Computed values

TaIrSi [Pnma, #62] by PET-OMat-S (machine-learned potential) -> ΔHf -0.81 eV atom⁻¹
Ti3Nb2Ru5 [P2/m] by DFT-r2SCAN -> ΔHf -0.61 eV atom⁻¹
Cr₆AlSiC₄ [P-6m2, #187] by DFT-PBE (remark: doubtful) -> ΔHf -0.08 eV atom⁻¹
InBC [P-6m2, #187] by MACE-MPA-0 (machine-learned potential) (remark: doubtful: it relaxed to a cell whose proportions differ from the given one's by over 8%) -> ΔHf 0.37 eV atom⁻¹
CoGa₃ [P4₂/mnm, #136] by DFT (LDA) (remark: doubtful: it includes the strain energy of another functional's geometry) -> ΔHf -0.32 eV atom⁻¹ [measured: formation enthalpy = -117.6 kJ/mol (powder, 298 K, direct synthesis calorimetry)]
KFeBr₄ [P4/mmm, #123] by DFT-r2SCAN -> ΔHf -1.11 eV atom⁻¹
SnWO5 [Pm] by DFT-PBEsol -> ΔHf -1.85 eV atom⁻¹
Cs₂LiInCl₆ [P4/mmm, #123] by DFT-PBEsol -> ΔHf -1.65 eV atom⁻¹
Zn2SeTe [P3m1] by DFT-PBE -> ΔHf -0.56 eV atom⁻¹
Sc2AlGa2N5 [R3m] by DFT-PBEsol -> ΔHf -1.13 eV atom⁻¹
MnCoP [P-62m, #189] by rev-vdW-DF2 (remark: doubtful: it includes the strain energy of another functional's geometry) -> ΔHf -0.61 eV atom⁻¹
ZrTe2I2, sheet by SevenNet-l3i5+D3(BJ) (machine-learned potential) -> ΔHf -0.79 eV atom⁻¹